Calculations on K2TcCl6 [Fm-3m] (bands: r2scan) with DFT (r2SCAN) yield a frontier d-band width W of 0.57 eV, a maximum hopping amplitude t_max of the frontier d bands of 0.069 eV and a spread of the on-site energies of the frontier d orbitals of 0.00 eV.
Calculations on RbPbF3 [R3c] with DFT (r2SCAN) yield a computed band gap of 4.5 eV.
Calculations on Al2(CN2)3 [C2/m] with DFT (r2SCAN) yield a net magnetic moment μ of 0.0 μ_B/atom.
With DFT (r2SCAN), we obtain for Sr3TiO5 [C2] a net magnetic moment μ of 0.0 μ_B/atom.
With DFT (r2SCAN), we obtain for Th2Ge [I4/mcm] a V/N of 28 Å3/atom.
With DFT (r2SCAN), we obtain for Ag2GeS3 [Cc] a V/N of 22 Å3/atom. Experimentally, Ag2GeS3 (Cmc21) has a volume of 22.06 Å³/atom (diffraction).
With hybrid DFT (HSE06), we obtain for KOsO4Cl [F-43m] a computed smallest direct band-gap energy Eg,dir of 2.99 eV.
Calculations on calcite-type FeBO3 [R-3c] with r2SCAN+U yield a bulk elastic modulus of 196 GPa. As measured, FeBO3 (R-3c) has a bulk modulus of 200.1 GPa (rhombohedral calcite-type, low-pressure high-spin, single crystal, 298 K, single-crystal XRD).
Calculations on Lu2ScBi3 [P63/mcm] with DFT (r2SCAN) yield a formation energy from the elements of -0.9 eV per atom.
With DFT (r2SCAN), we obtain for Na4HgZnIn2 [P-4m2] (spin-unpolarized) a formation energy from the elements of -0.2 eV per atom.
Calculations on TlCu3S2 [P-3m1] with hybrid DFT (HSE06) yield a computed band gap of 1.9 eV.
With DFT-PBE, we obtain for Pb3O2(TeO3) [Cmc21] a formation energy from the elements of -1.1 eV per atom.